First-principles data

As measured, GeS2 (I-42d) at ambient pressure has a volume of 22.88 Å³/atom (diffraction). We ran DFT-PBEsol on GeS2 in #122 (under an applied pressure of 2 GPa) and found that its volume is 21.3 A^3/atom.
When MgZnO2 in Cmmm is calculated with PBEsol+D3(BJ)+U, the volume is 11.8 A^3/atom.
When the Sr-Y-Zn-Ga compound SrYZn2Ga2 in #164 is calculated with DFT-PBEsol, the volume is 21.7 A^3/atom.
When barium palladium bismuth oxide (BaPdBiO6) in #149 is calculated with DFT-PBEsol, the volume is 16.0 A^3/atom.